Calculated properties

1. alpha-CsCl (Pm-3m): AM05 lattice constant a 4.158 Å; vs measured: a = 4.12 Å (CsCl type, from d-spacing of (100), powder X-ray diffraction)
2. Zn₂In₂S₅ (R3m): revTPSS lattice constant a 3.886 Å, lattice constant c 45.758 Å; vs measured: a = 3.85, c = 46.27 Å (IIIa, 300 K)
3. YbVO4 (I41/amd): SCAN lattice constant a 7.013 Å, lattice constant c 6.209 Å; vs measured: a = 7.043, c = 6.248 Å (zircon)
4. wurtzite CdSe: B3LYP lattice constant a 4.415 Å, lattice constant c 7.210 Å; vs measured: a = 4.309, c = 7.021 Å (hexagonal)
5. V (Im3̄m): revPBE lattice constant a 3.014 Å; vs measured: a = 3.02 Å (cubic)
6. rock-salt SmTe, valence configuration includes 4f: PBE0 lattice constant a 6.645 Å; vs measured: a = 6.595 Å (NaCl type)
7. tetragonal SrC2 (I4/mmm): r2SCAN+D3 lattice constant a 4.079 Å, lattice constant c 6.786 Å; vs measured: a = 4.11 Å
8. tetragonal BiOI (P4/nmm): PBE0 lattice constant a 3.985 Å, lattice constant c 10.071 Å; vs measured: a = 4.018, c = 9.168 Å (tetragonal)
9. Zn₂SiO₄ (R3̄): PBE lattice constant a 14.125 Å, lattice constant c 9.403 Å; vs measured: a = 13.94, c = 9.3 Å (willemite, 298 K)
10. Zn₂P₂S₆ (C2/m): PBE0 lattice constant a 5.980 Å, lattice constant b 10.360 Å, lattice constant c 7.577 Å, cell angle β 105.51 degrees; vs measured: a = 5.958, b = 10.325, c = 6.765 Å (monoclinic layered, single crystal, single-crystal XRD, on the paper's own axes)
11. Sr3Cu2Sc2O5S2 (I4/mmm): r²SCAN lattice constant a 4.072 Å, lattice constant c 25.923 Å; vs measured: a = 4.07, c = 26.02 Å (powder X-ray diffraction)
12. tetragonal SrMoO₄: r2SCAN+D3 lattice constant a 5.390 Å, lattice constant c 11.921 Å; vs measured: a = 5.36, c = 11.94 Å (scheelite)
13. Tl2Hg3S4 (C2/c): HSE06 lattice constant a 12.133 Å, lattice constant b 6.693 Å, lattice constant c 13.684 Å, cell angle β 111.22 degrees
14. α-P₄S₃: r²SCAN lattice constant a 10.720 Å, lattice constant c 14.385 Å; vs measured: a = 10.456, b = 9.548, c = 13.625 Å (diffraction, on the paper's own axes)
15. LiOH (P4/nmm): rev-vdW-DF2 lattice constant a 3.535 Å, lattice constant c 4.330 Å; vs measured: a = 3.549, c = 4.334 Å (tetragonal, single crystal, single-crystal neutron diffraction)
16. Pd3Pb (Pm-3m): OFR2 lattice constant a 4.046 Å; vs measured: a = 4.02 Å (synthetic)
17. Re2P (Pnma): r2SCAN+D4 lattice constant a 5.519 Å, lattice constant b 2.938 Å, lattice constant c 10.026 Å; vs measured: a = 5.54, b = 2.939, c = 10.04 Å (diffraction, on the paper's own axes)
18. Tl₄Ta₂S₁₁ (P1̄): r²SCAN lattice constant a 7.974 Å, lattice constant b 9.015 Å, lattice constant c 13.343 Å, cell angle α 72.25 degrees, cell angle β 89.06 degrees, cell angle γ 85.27 degrees
19. Cs₂W₃O₉(TeO₃) (P6₃): r2SCANh lattice constant a 7.319 Å, lattice constant c 12.551 Å; vs measured: a = 7.328, c = 12.408 Å (296 K, diffraction)
20. CaSi2B2O8 (Pnma): PBE lattice constant a 8.149 Å, lattice constant b 7.802 Å, lattice constant c 8.857 Å; vs measured: a = 8.047 Å (powder, 298 K, Guinier-Hagg XRD with Si standard, on the paper's own axes)
21. ErPdSb (F-43m): vdW-DF-cx lattice constant a 6.477 Å; vs measured: a = 6.472 Å (single crystal, single-crystal X-ray diffraction)
22. kagome Fe₃Sn₂ (R3̄m): HSE06 lattice constant a 5.400 Å, lattice constant c 20.631 Å; vs measured: a = 5.344, c = 19.845 Å (rhombohedral)
23. half-Heusler HfPtSn: HSE06 lattice constant a 6.338 Å; vs measured: a = 6.31 Å (diffraction)
24. monoclinic ZnAs₂: optB88-vdW lattice constant a 9.363 Å, lattice constant b 7.765 Å, lattice constant c 8.119 Å, cell angle β 102.53 degrees; vs measured: a = 9.287, b = 7.691, c = 8.01 Å (X-ray diffraction, on the paper's own axes)
25. Ba2ZnV2O8 (P21/c): revPBE+D3 lattice constant a 7.931 Å, lattice constant b 16.197 Å, lattice constant c 6.199 Å, cell angle β 90.38 degrees
26. monoclinic NiP₂: r²SCAN lattice constant a 6.479 Å, lattice constant b 5.572 Å, lattice constant c 5.593 Å, cell angle β 119.14 degrees; vs measured: a = 6.374, b = 5.616, c = 5.629 Å (single crystal, 100 K, single-crystal X-ray diffraction, on the paper's own axes)
27. InPS₄ (I4̄): PBE lattice constant a 5.869 Å, lattice constant c 9.119 Å; vs measured: a = 5.6 Å (tetragonal)
28. epsilon-FeSi (P213): r²SCAN lattice constant a 4.399 Å; vs measured: a = 4.49 Å (cubic)
29. Ba2CoWO6 (Fm-3m): B3LYP lattice constant a 8.201 Å; vs measured: a = 8.103 Å (diffraction)
30. trirutile CoSb₂O₆: PBE0 lattice constant a 4.665 Å, lattice constant c 9.283 Å; vs measured: a = 4.65, c = 9.276 Å (trirutile)
31. η-carbide-type Ti₄Ni₂O: r²SCAN lattice constant a 11.283 Å; vs measured: a = 11.328 Å (diffraction)
32. Ba₃Sr₂Ti₅O₁₅ (C2/m): revPBE+D3 lattice constant a 16.795 Å, lattice constant b 5.603 Å, lattice constant c 6.863 Å, cell angle β 105.80 degrees